First-principles data

At the MACE-MPA-0 (machine-learned potential) level, L12 AuCu3 shows a formation energy of -0.03 eV per atom. In the lab, AuCu3 (Pm-3m) shows a formation enthalpy of -29 kJ/mol (320 K).

According to HSE06, an isolated sheet of Bi2Sb4TeSe8 (remark: doubtful: it includes the strain energy of another functional's geometry) has an energy of mixing from Bi2Sb4Te9 and Bi2Sb4Se9 as such sheets of 12.10 meV/atom.

According to PBE+D3+SOC, monoclinic Bi4I3Br in Cm (remark: doubtful: it includes the strain energy of another functional's geometry) has a formation energy of -0.64 eV per atom.

At the PBE+D3(BJ) level, trigonal TiSn2S3Se3 in P3m1 shows a lattice constant a of 3.660 Å and a lattice constant c of 17.60 Å.

At the r2SCAN level, monoclinic GeSi2N4 in P21/m shows a calculated widest gap near the Fermi level of 4.212 eV and a calculated gap between filled and empty levels of 4.212 eV.

At the PBEsol level, Al3GaSbAs3 in R3m shows a mean electron effective mass of 0.09 electron masses.

According to rev-vdW-DF2, an isolated sheet of orthorhombic Sn2MgO3 in Cmme (2 layers) has a cleavage energy of 0.26 J/m².

At the PBEsol level, monoclinic SnSi2 in Cm shows a volume of 24.4 Å³ per atom.

At the PBE level, Ge substituting for Al (site 2 of 2) in D022 VAl3 in I4/mmm (1 in 27) shows a substitution energy of 0.47 eV.

At the optB86b-vdW level, the (11-20) face of trigonal PtSeTe in P-3m1 (7.8 Å film) (remark: doubtful: it includes the strain energy of another functional's geometry) shows a surface energy of 0.99 J/m².

At the r2SCAN level, cubic InAl3As4 in P-43m shows a highest zone-centre vibration of the computed cell of 369.0 cm⁻¹.

At the PBEsol level, a neutral Mg vacancy in MgCd2PAs in P3m1 (30-atom cell) shows a net spin moment of the cell of 0.000 μB and a largest spin moment on one atom of 0.000 μB.

At the r2SCAN level, tetragonal Hf4N3 in I4/mmm shows a lattice constant a of 4.515 Å and a lattice constant c of 9.088 Å.

At the MACE-MPA-0+D3(BJ) (machine-learned potential) level, a neutral lattice vacancy (site 2 of 2) in monoclinic tellurium in C2 (under -2% of biaxial strain in the (11-20) plane, 24-atom cell, from the pure elements) shows a formation energy of 0.60 eV.

At the PET-OMat-S (machine-learned potential) level, cubic PtPdSi in F-43m shows a volume of 15.7 Å³ per atom.

According to LDA, the neutral Cl self-interstitial in trigonal Zn2NCl in P3m1 (under +2% of biaxial strain in the (0001) plane (on the ordered crystal's own axes), 36-atom cell, from the pure elements) (remark: doubtful: it includes the strain energy of another functional's geometry) has a formation energy of 0.18 eV.

At the PBE+D3(BJ) level, monoclinic WMoTe4 in Cm shows a volume of 24.4 Å³ per atom.

At the PBEsol level, Al incorporated on the C sublattice in calcite calcium carbonate (16.7% Al) shows a lattice constant a of 5.097 Å, a lattice constant c of 16.77 Å, a mean distance from the doped site to its 3 nearest neighbours of 1.699 Å and a change in volume per atom of 3.291 %.

At the vdW-DF-cx level, the (100) surface of MgTaNbO6 in P-421m (4.7 Å film) shows an ionization potential of 7.82 eV.

At the PBEsol level, vanadium incorporated on the Cr sublattice in cubic BaSrCr2O6 in Fm-3m (1 in 8) (remark: doubtful) shows a density of states within about 0.4 eV of the Fermi level of 0.459 states/eV per atom and a spin polarisation near the Fermi level of 15.20 %.

At the PET-OMAD-S (machine-learned potential) level, a neutral W-on-Se antisite in trigonal WMoSeTe3 in P3m1 (24-atom cell, from the pure elements) (remark: doubtful: it includes the strain energy of another functional's geometry) shows a formation energy of 5.41 eV.

At the PBE+D3(BJ) level, a sheet of Zr2S2SeTe in Pm (1 layer) (remark: doubtful) shows a density of states within about 0.2 eV of the Fermi level of 0.128 states/eV per atom.

According to r2SCAN, zinc gallate spinel has a calculated widest gap near the Fermi level of 3.236 eV and a calculated gap between filled and empty levels of 3.236 eV.

According to LDA, orthorhombic Y2InN3 in Pmmm has a hole mass (harmonic mean over directions) of 0.314 m_e.

At the PBE level, orthorhombic YRe2GeC in Cmcm shows a density of 11.16 g/cm³, a mean distance to the nearest neighbour of 2.219 Å, a lattice constant a of 4.008 Å, a lattice constant b of 10.90 Å, a lattice constant c of 7.441 Å and a mean distance from Ge to its 6 nearest neighbours of 2.536 Å.

At the GLLB-SC level, the (0 1 0) face of monoclinic BaSbCl in Cc (5.3 Å film) (remark: doubtful: the cells may differ in a second way, such as a distortion that only some of them made, so their differences needn't come from the stated change) shows a calculated band gap of 0.40 eV.

At the SevenNet-l3i5 (machine-learned potential) level, trigonal WMoN2 in P3m1 shows an elastic constant C44 of 25.70 GPa and a Poisson's ratio (Hill average) of 0.406.

At the PBE level, P substituting for S (next to 4 Zn) in CdZn3S2Se2 in P3m1 (1 in 8) (remark: doubtful) shows a net spin moment of the cell of 0.190 μB and a largest spin moment on one atom of 0.020 μB.

At the PBEsol level, the (0001) face of D019 Fe3Ga (4.1 Å film) shows a density of states within about 0.2 eV of the Fermi level of 1.201 states/eV per atom, a spin polarisation near the Fermi level of -61.21 % and a largest spin moment on one atom of 2.439 μB.

According to LDA, the (0001) face of hexagonal close-packed germanium (10.0 Å film) has a surface energy of 0.55 J/m². Measurements on Ge (Fd-3m) find a surface energy of 1.06 J/m² ({111} implied).

According to optB86b-vdW, the (0 1 0) face of monoclinic Ni2GeSi in P21/m (3.4 Å film) has a density of states within about 0.2 eV of the Fermi level of 0.630 states/eV per atom.

According to r2SCAN, the (0 1 0) face of monoclinic Ge2SeTe in Cm (6.1 Å film) has a mean distance to the nearest neighbour of 2.537 Å, a distance between the film's outermost nuclei of 4.141 Å and a shortest distance between two atoms of 2.313 Å.